Calculated properties

- hexagonal Li2MgPb (P6_3/mmc): DFT-PBEsol formation energy from the elements -0.26 eV/atom
- BaPbZr2O6 (Pmm2): DFT-PBEsol average volume per atom 14.6 Å^3/atom
- rhombohedral Cs4BiNbBr12 (R-3m), same cell size and shape as Cs4BiNbI12: DFT-r2SCAN (remark: doubtful) electron band mass 6.00 m0
- NiAs-type titanium monoantimonide, +3% [0001] uniaxial strain: PET-OMat-S (machine-learned potential) E_strain 4.068 meV/atom, uniaxial stress (tension positive) 1.859 GPa
- YScIn2N4 (P4/mmm): PET-OMAD-S (machine-learned potential) c44 105.0 GPa
- rhombohedral GaAl3O6 (R3): PBE0@PBE theoretical Eg 7.41 eV [expt.: GaAl3O6 (alloy, R-3c): band gap 7.88 eV (film, XPS energy-loss onset)]
- monoclinic In3Li5O4 (C2/m): DFT-PBE formation energy from the elements -1.18 eV/atom
- rhombohedral perovskite lanthanum aluminium oxide: SevenNet-l3i5 (machine-learned potential) (remark: doubtful: the cell is unstable against strain in DFT) c44 93.59 GPa, Poisson's ratio (Voigt–Reuss–Hill average) 0.286, aggregate compressional wave velocity VP 6.908 km/s, aggregate shear-wave velocity VS 3.784 km/s, elastic Debye temperature θD 562.4 K [expt.: C44 121 GPa (Brillouin scattering and ultrasound)]